formula  symmetry  system  theory  remark  highest zone-center phonon [cm⁻¹]  lab value
β-Cu2HgI4  I-42m  -  GFN1-xTB (tight binding)  without LO-TO splitting  181  -
Ba3In2As3P  C2  -  r²SCAN  without LO-TO splitting  295  -
Ni2Cu2Ge  P-3m1  -  GGA-PBEsol  without LO-TO splitting  292  -
Ba2RhTaO6  Fm-3m  -  GGA-PBEsol  without LO-TO splitting  799  -
SrMgZn2  R-3m  -  HSE06  without LO-TO splitting  270  -
In3Al2As4Sb  R3m  -  GGA-PBEsol  without LO-TO splitting  348  -
Cd3ZnS4  I-42m  -  r²SCAN  without LO-TO splitting  302  -
Cs2YbCl4  I4/mmm  +1.5% biaxial strain in the (001) plane  LDA  without LO-TO splitting  252  -
V2Co3  Immm  at 12 GPa  HSE06  doubtful: it relaxed to a cell whose proportions differ from the given one's by over 8%; without LO-TO splitting  349  -
ScV5  Cmmm  on the lattice of ScMo5  GGA-PBEsol  without LO-TO splitting  242  -
Ni6In5Sn  R32  +0.75% shear strain between [0001] and [1-100]  PET-OMAD-S (machine-learned potential)  without LO-TO splitting  232  -
InGaZnO4  Imma  -  r²SCAN  without LO-TO splitting  647  -
ordered Mg0.75Cd0.25O  P4/nmm  -  r²SCAN  without LO-TO splitting  702  -
K2AuF  R-3m  -  SevenNet-l3i5 (machine-learned potential)  without LO-TO splitting  144  -
Ta4Nb4MnFe  Cmmm  -  MACE-MPA-0 (machine-learned potential)  without LO-TO splitting  246  -
fluorite-type PtSn2  Fm-3m  +2% biaxial strain in the (111) plane, other dimensions held  PET-OMAD-S (machine-learned potential)  without LO-TO splitting  132  -
Pt5GaP  P4/mmm  on the lattice of Pt5SnP  r²SCAN  without LO-TO splitting  312  -
Be2Zn3S2Te3  R3m  -  PET-OMat-S (machine-learned potential)  without LO-TO splitting  496  -
Na2CuAsTe4  I-42m  -  MACE-MPA-0 (machine-learned potential)  without LO-TO splitting  183  -
Be2Zn3Se3Te2  R3m  -  r²SCAN  without LO-TO splitting  525  -
SrPdZnGa2  I-4m2  -  HSE06  without LO-TO splitting  195  -
ZrCoSi2  R-3m  -  LDA  without LO-TO splitting  413  -
MgPd2In3  P6/mmm  -  HSEsol  without LO-TO splitting  252  -
TiPdGe  F-43m  -1.5% biaxial strain in the (110) plane  r²SCAN  without LO-TO splitting  260  -
Ta2VN3  Cm  -  GGA-PBEsol  without LO-TO splitting  683  -
ordered In0.4Al0.6N  R-3m  at 5 GPa  r²SCAN  without LO-TO splitting  766  -
ordered SrZr0.5Ti0.5O3  C2/m  +0.8% biaxial strain in the (001) plane  GGA-PBEsol  without LO-TO splitting  796  -
V4NbB4  I4/m  -  r²SCAN  without LO-TO splitting  677  -
beta-Mg2Si  -  +1.2% uniaxial strain along [001]  PET-OMAD-S (machine-learned potential)  without LO-TO splitting  275  unstrained Mg2Si (Fm-3m): highest zone-centre phonon 266.9 cm⁻¹ (300 K, infrared-active TO mode)
cinnabar-type CdTe  P3_121  -  PET-MAD-S 1.6 (machine-learned potential)  without LO-TO splitting  159  CdTe (F-43m): highest zone-centre phonon 141 cm⁻¹ (Raman scattering)
InGaBSb3  Cc  -  PET-MAD-S 1.6 (machine-learned potential)  without LO-TO splitting  524  -
CuHf2Sb3  P-4m2  -  GGA-PBEsol  without LO-TO splitting  176  -